DFT results

crystal & symmetry & system & theory & result & expt. \\
\hline
CsLuCdSe$_{3}$ & Cmcm, no. 63 & - & r²SCAN+rVV10 & net magnetization 0.0 μB per atom & - \\
chalcopyrite zinc germanium arsenide & - & - & r²SCAN, of the electrons alone, at long wavelengths & optical birefringence 0.069; optical index n 3.650 & refractive index = 3.5 (experimental value quoted from a compilation) \\
NaCaAs & P$\bar{6}$2m, no. 189 & - & DD-r²SCANH with spin-orbit coupling & computed band-gap energy 2.0 eV & - \\
CuBe$_{2}$BS$_{4}$ & Pmn2$_{1}$, no. 31 & - & DFT-HSE06 & net magnetization 0.0 μB per atom & - \\
BaPdH$_{3}$ & P4/mbm, no. 127 & - & DFT-PBEsol & volume 12 Å3/atom & - \\
ScNiP & F$\bar{4}$3m, no. 216 & - & DFT-r2SCAN & computed E$_{P}$ at the smallest direct gap 1.37 eV; computed absorption onset offset E$_{onset}$ − E$_{g}$ 0.73 eV & - \\
YPtAs & P6$_{3}$/mmc, no. 194 & - & r²SCAN+rVV10 & volume 20 Å3/atom & - \\
Ba5Sb4 & Cmce & - & r²SCAN+rVV10 & volume 41 Å3/atom & - \\
NaNi$_{2}$S$_{3}$ & R$\bar{3}$m, no. 166 & - & DFT-r2SCAN & electronic contribution to the dielectric constant 11.53; frequency of the lowest Γ-point optical mode 55 1/cm; wavenumber of the highest vibrational mode at the Brillouin zone center with TO–LO splitting 388 1/cm & - \\
HfMoB & Cmcm & - & DFT-r2SCAN & E$_{form}$ -0.6 eV atom⁻¹ & - \\
TiSnO$_{3}$ & R$\bar{3}$, no. 148 & - & DFT-HSE06 & net magnetization 0.0 μB per atom & - \\
double perovskite Cs2TlAgCl6 & - & - & r²SCAN+rVV10 & mass density 4.52 g/cm3; energy above the lowest-energy combination of other phases -29 meV per atom; cohesion energy 3.05 eV atom⁻¹; DOS at E$_{F}$ 0.03 per eV per atom & - \\
rhodium monoboride (RhB) & P6$_{3}$/mmc, no. 194 & - & DFT-r2SCAN & mass density 9.35 g/cm3; energy above the lowest-energy combination of other phases -64 meV per atom; cohesion energy 6.25 eV atom⁻¹; DOS at E$_{F}$ 0.13 per eV per atom & - \\
Li$_{2}$AgIn & F$\bar{4}$3m, no. 216 & - & DFT-PBEsol & ρ(300 K) for 8 nm × 8 nm wire 19.3 μΩ cm & - \\
MoUO6 & R3, No. 146 & - & derived from perturbation theory for the dielectric response (r²SCAN) & greatest of the three principal refractive indices 2.82; largest principal Born effective charge of Mo 11.63 e & - \\
fluorite-type copper dialuminide & Fm$\bar{3}$m, no. 225 & - & DFT-r2SCAN & smallest eigenvalue of the plasma frequency tensor 8.18 eV; solar absorptance of a flat surface 29 %; plasmonic FOM (−Re ε/Im ε) at 800 nm 4.99; reflectance R at λ = 800 nm 91 %; visible light transmittance of a film 10 nm thick 45 %; 800 nm reflectivity contrast between light polarizations 0 points & - \\
MgBeB4 & Cmmm & - & DFT-r2SCAN & net magnetization 0.0 μB per atom & - \\
LiBeSb & F$\bar{4}$3m, no. 216 & - & DFT-r2SCAN & computed band-gap energy 1.1 eV & - \\
ScCuZnGa & F$\bar{4}$3m, no. 216 & - & DFT-r2SCAN & mass density 6.63 g/cm3; cohesion energy 3.38 eV atom⁻¹; DOS at E$_{F}$ 0.334 per eV per atom & - \\
ZnAlSbTe & Cm, no. 8 & - & DFT-r2SCAN & volume 29 Å3/atom & - \\
K$_{2}$SiTe$_{3}$ & P2$_{1}$/m, no. 11 & - & r²SCAN+rVV10 & volume 36 Å3/atom & - \\
rubidium hydrosulfide (RbHS) & P2$_{1}$/m, no. 11 & - & DFT-HSE06 & volume 27 Å3/atom & - \\
Y$_{2}$Th$_{5}$O$_{13}$ & R3m, no. 160 & - & DFT-r2SCAN & E$_{form}$ -4.0 eV atom⁻¹ & - \\
rubidium metaborate (RbBO$_{2}$) & Fd$\bar{3}$m, no. 227 & - & DFT-r2SCAN & mass density 4.95 g/cm3 & - \\
potassium hexahydridoplatinate (K$_{2}$PtH$_{6}$) & Fm$\bar{3}$m, no. 225 & - & vdW-DF3-opt2 & mass density 3.58 g/cm3; energy above the lowest-energy combination of other phases -89 meV per atom & - \\
TlPb$_{2}$S$_{2}$Cl & Cmme, no. 67 & - & r²SCAN+rVV10 & E$_{form}$ -0.8 eV atom⁻¹ & - \\
SrSbO$_{3}$ & P2$_{1}$/c, no. 14 & - & r²SCAN with independent particles and HSE06's gap, at 589 nm & double refraction at 589 nm (if that is longer than the direct-gap wavelength) 0.026; refractive index at 589 nm (for photon energies below the direct gap) 2.45 & - \\
Nb2Ir2SnSb & P-4m2 & - & DFT-r2SCAN & mass density 11.24 g/cm3; energy above the lowest-energy combination of other phases 75 meV per atom; cohesion energy 6.04 eV atom⁻¹; DOS at E$_{F}$ 0.57 per eV per atom & - \\
Li2SrSb2 & I4/mmm & - & DFT-r2SCAN & E$_{form}$ -0.9 eV atom⁻¹ & - \\
K$_{2}$Tl$_{2}$V$_{2}$O$_{7}$ & P$\bar{3}$m1, no. 164 & - & DFT-r2SCAN & electron effective mass 1.63 m_e & - \\
LuMgPd2 & R-3m & - & DFT-r2SCAN & hyperbolic bandwidth 0.00 eV; chroma C* 9; color coordinate L* 81; red–green coordinate a* 0.00; CIELAB b* 9; smallest eigenvalue of the plasma frequency tensor 5.81 eV & - \\
lead polonide (PbPo) & Fm$\bar{3}$m, no. 225 & (100) face & r²SCAN+rVV10 & VBM depth below vacuum 4.6 eV & - \\